First-principles data

We ran GGA-PBE on cubic Al5AuS8 (space group F-43m) (remark: doubtful) and found that its ⟨ε∞⟩ is 7.324 and its isotropically averaged refractive index n(λ → ∞) is 2.706.

We ran LDA on Si2N2O (space group Cmc21) and found that its ⟨ε∞⟩ is 3.393 and its isotropically averaged refractive index n(λ → ∞) is 1.842. Experimentally, it has a refractive index of 1.74 (at 589 nm, least principal value).

When zinc-blende CdS ((111) in-plane biaxial strain of +1.5%) is calculated with r2SCAN+D3(BJ)-ATM, the ⟨ε∞⟩ is 5.502 and the isotropically averaged refractive index n(λ → ∞) is 2.346. As measured, unstrained CdS (hawleyite, F-43m) has a refractive index of 2.5 (at 589 nm). As measured, unstrained CdS (zincblende, F-43m) has an electronic permittivity of 5.27.

When tetragonal ZrHfS4 (space group I-4m2) is calculated with GGA-PBE (remark: doubtful), the ⟨ε∞⟩ is 9.942 and the isotropically averaged refractive index n(λ → ∞) is 3.153.

We ran GGA-PBE on MgZn3O4 (space group Pmm2) (remark: doubtful) and found that its ⟨ε∞⟩ is 4.462 and its isotropically averaged refractive index n(λ → ∞) is 2.112.

We ran GGA-PBEsol on rhombohedral Al4GaSb5 (space group R3m) (remark: doubtful) and found that its ⟨ε∞⟩ is 12.97 and its isotropically averaged refractive index n(λ → ∞) is 3.602.

We ran GGA-PBEsol on monoclinic Sc3BAlN5 (space group Cm) (remark: doubtful) and found that its ⟨ε∞⟩ is 8.514 and its isotropically averaged refractive index n(λ → ∞) is 2.918.

We ran GGA-PBE on LiPbI3 (space group Pm-3m) (remark: doubtful) and found that its ⟨ε∞⟩ is 5.356 and its isotropically averaged refractive index n(λ → ∞) is 2.314.

We ran GGA-PBEsol on trigonal ZnCdSe2 (space group P3m1) (with the lattice vectors of CdZnS2) (remark: doubtful) and found that its ⟨ε∞⟩ is 7.398 and its isotropically averaged refractive index n(λ → ∞) is 2.720.

We ran GGA-PBE on chalcopyrite MgSiAs2 (space group I-42d) (remark: doubtful) and found that its ⟨ε∞⟩ is 10.22 and its isotropically averaged refractive index n(λ → ∞) is 3.197.

When AgCs2SbCl6 double perovskite (space group Fm-3m) (shear strain of +5.4% between the [110] and [001] directions) is calculated with GGA-PBEsol, the ⟨ε∞⟩ is 4.848 and the isotropically averaged refractive index n(λ → ∞) is 2.202.

When B2 RbF is calculated with GGA-PBE, the ⟨ε∞⟩ is 2.267, the isotropically averaged refractive index n(λ → ∞) is 1.506 and the ne − no is 0.000. In experiments on RbF (NaCl type, Fm-3m), the electronic permittivity is 1.9 (infrared reflectivity oscillator fit). In experiments on RbF (cubic, Fm-3m), the refractive index is 1.396 (at 589 nm).

When tetragonal AlGa2PAs2 (space group I-4m2) is calculated with GGA-PBEsol (remark: doubtful), the ⟨ε∞⟩ is 11.37 and the isotropically averaged refractive index n(λ → ∞) is 3.372.

When orthorhombic GaAlPAs (space group Pmc21) (under 1 GPa) is calculated with GGA-PBEsol (remark: doubtful), the ⟨ε∞⟩ is 10.20 and the isotropically averaged refractive index n(λ → ∞) is 3.193.

When cubic BAs (space group F-43m) is calculated with GGA-PBE, the ⟨ε∞⟩ is 9.862, the isotropically averaged refractive index n(λ → ∞) is 3.140 and the ne − no is 0.000. In the lab, it shows a refractive index of 3.04 (zincblende, at 908 nm).

We ran GGA-PBEsol on trigonal K2Sb2Al2O7 (space group P-3m1) (shear strain of +3.6% between the [1-100] and [0001] directions) and found that its ⟨ε∞⟩ is 3.209 and its isotropically averaged refractive index n(λ → ∞) is 1.791.

We ran GGA-PBEsol on B2 KI and found that its ⟨ε∞⟩ is 3.393, its isotropically averaged refractive index n(λ → ∞) is 1.842 and its ne − no is 0.000. Experimentally, KI (Fm-3m) has an electronic permittivity of 2.62 and a refractive index of 1.6581 (at 656 nm, 298 K).

We ran PBE+D3(BJ) on trigonal In2O3 (space group P-3m1) (remark: doubtful) and found that its ⟨ε∞⟩ is 5.950 and its isotropically averaged refractive index n(λ → ∞) is 2.439. Measurements on In2O3 (Ia-3) find an electronic permittivity of 4.5. Measurements on In2O3 (cubic, Ia-3) find a refractive index of 2.093 (at 589 nm).

We ran r2SCAN+D3(BJ)-ATM on Ga2Al2PAs3 (space group P-4m2) (-0.5% biaxial strain in the (001) plane) and found that its ⟨ε∞⟩ is 9.315 and its isotropically averaged refractive index n(λ → ∞) is 3.052.

We ran GGA-PBE on monoclinic Zn3PbSeSTe2 (space group Cm) (remark: doubtful) and found that its ⟨ε∞⟩ is 9.295 and its isotropically averaged refractive index n(λ → ∞) is 3.049.

We ran r²SCAN on sulvanite Cu3NbS4 (space group P-43m) and found that its ⟨ε∞⟩ is 6.314, its isotropically averaged refractive index n(λ → ∞) is 2.513 and its ne − no is 0.000.

We ran LDA on TlI (space group Fm-3m) and found that its ⟨ε∞⟩ is 5.831. In the lab, TlI (Cmcm) shows an electronic permittivity of 7.7 (square of refractive index, labelled sodium D line).

When trigonal ZnCdTe2 (space group P3m1) is calculated with GGA-PBE (remark: doubtful), the ⟨ε∞⟩ is 9.201.

When Rb2FBr (space group P4/mbm) (at 8 GPa) is calculated with r2SCAN+D3(BJ)-ATM, the ⟨ε∞⟩ is 2.667.